At the vdW-DF-C09 level, brucite-type H$_{2}$CdO$_{2}$ shows an incompressibility of 62 GPa. As measured, it has a bulk modulus of 37.6 GPa (powder, 300 K, X-ray diffraction in a diamond anvil cell).
At the MACE-MPA-0 (machine-learned potential) level, Al2InGaS6 (R3) shows an incompressibility of 86 GPa.
At the SevenNet-0 (machine-learned potential) level, hexagonal intermetallic Fe$_{6}$GaBi (P$\bar{6}$m2) shows an incompressibility of 108 GPa.
According to LDA, cubic TiSiO$_{4}$ (titanium orthosilicate) (F$\bar{4}$3m) has an incompressibility of 122 GPa.
At the r²SCAN level, Sc3AlN4 (Pm) shows an incompressibility of 168 GPa.
At the PBE+D3(BJ) level, TiSSe (P3m1) shows an incompressibility of 42 GPa.
At the SevenNet-l3i5 (machine-learned potential) level, tetragonal Sr$_{2}$SbNbO$_{6}$ (P4/mmm) shows an incompressibility of 117 GPa.
At the MACE-MPA-0 (machine-learned potential) level, rocksalt chromium mononitride (Fm$\bar{3}$m) (remark: not the ground state) shows an incompressibility of 146 GPa. Measurements on CrN (Fm-3m) find a bulk modulus of 257 GPa (powder, 300 K, synchrotron X-ray diffraction in a large-volume press).
At the PET-MAD-S 1.6 (machine-learned potential) level, cubic Hg$_{3}$As$_{2}$ (mercury(II) arsenide) (Pn$\bar{3}$m) shows an incompressibility of 50 GPa.
At the PET-MAD-S 1.6 (machine-learned potential) level, SiSn (F-43m) shows an incompressibility of 58 GPa.
According to MACE-MPA-0 (machine-learned potential), monoclinic tantalum niobium phosphide (Ta$_{3}$Nb$_{2}$P$_{5}$) (Cm) has an incompressibility of 190 GPa.
According to PBE, monoclinic TiBaO$_{2}$S (Pm) has an incompressibility of 54 GPa.
At the PET-OMat-S (machine-learned potential) level, tetragonal intermetallic CaLiBi (P4/nmm) shows an incompressibility of 31 GPa.
According to MACE-MPA-0 (machine-learned potential), Nb6HgSn (Pm-3) has an incompressibility of 122 GPa.
According to PBEsol, cubic intermetallic La$_{3}$Sn (Pm$\bar{3}$m) has an incompressibility of 49 GPa.
At the r²SCAN level, zincblende mercuric selenide (F$\bar{4}$3m) shows an incompressibility of 50 GPa. Experiment gives it a bulk modulus of 51.6 GPa (zinc blende, high-pressure elastic constant measurement).
At the PET-OMat-S (machine-learned potential) level, ZrHf2N4 (Pm) shows an incompressibility of 128 GPa.
At the PET-OMAD-S (machine-learned potential) level, monoclinic Ge$_{11}$Si (Cm) shows an incompressibility of 66 GPa.
At the SevenNet-0 (machine-learned potential) level, rhombohedral intermetallic Co$_{5}$Pd (R32) shows an incompressibility of 178 GPa.
According to Stillinger-Weber (force field), wurtzite zinc(II) selenide (P6$_{3}$mc) has an incompressibility of 63 GPa. In the lab, ZnSe (zincblende, F-43m) shows a bulk modulus of 62.4 GPa.
At the PBEsol level, rhombohedral K$_{4}$PBr (R$\bar{3}$m) (on the lattice of K4PCl) shows an incompressibility of 14 GPa.
At the MACE-MPA-0+D3(BJ) (machine-learned potential) level, monoclinic Ga$_{3}$TeSe$_{2}$ (Cm) shows an incompressibility of 34 GPa.
At the SevenNet-l3i5 (machine-learned potential) level, cubic intermetallic Fe$_{2}$CoNi (Fm$\bar{3}$m) shows an incompressibility of 213 GPa.
At the Stillinger-Weber (force field) level, Cd2HgTe3 (I-4m2) shows an incompressibility of 43 GPa.
According to PBE, tetragonal NbAs (niobium arsenide) (I4$_{1}$md) has an incompressibility of 159 GPa. When it is measured, the bulk modulus is 179.6 GPa (tetragonal, powder, 300 K, high-pressure XRD).
At the PBE+D3(BJ) level, AuO2 (Cmcm) shows an incompressibility of 37 GPa.
At the MACE-MPA-0 (machine-learned potential) level, orthorhombic VCuTeSe (Pmm2) (remark: doubtful: it relaxed to a cell whose proportions differ from the given one's by over 8%) shows an incompressibility of 46 GPa.
At the PBEsol level, zincblende SiGe shows an incompressibility of 81 GPa.
At the SevenNet-0 (machine-learned potential) level, monoclinic In$_{3}$PAsSb (Cm) shows an incompressibility of 42 GPa.
According to PBEsol+D3(BJ), gamma-CuBr (F-43m) (remark: doubtful) has an incompressibility of 67 GPa. Experimentally, it has a bulk modulus of 38.7 GPa.
At the PBE level, Ca3BAsO3 (P63/mmc) shows an incompressibility of 63 GPa.
At the PET-MAD-S 1.6 (machine-learned potential) level, rhombohedral cesium rubidium bromide (CsRbBr$_{2}$) (R$\bar{3}$m) shows an incompressibility of 11 GPa.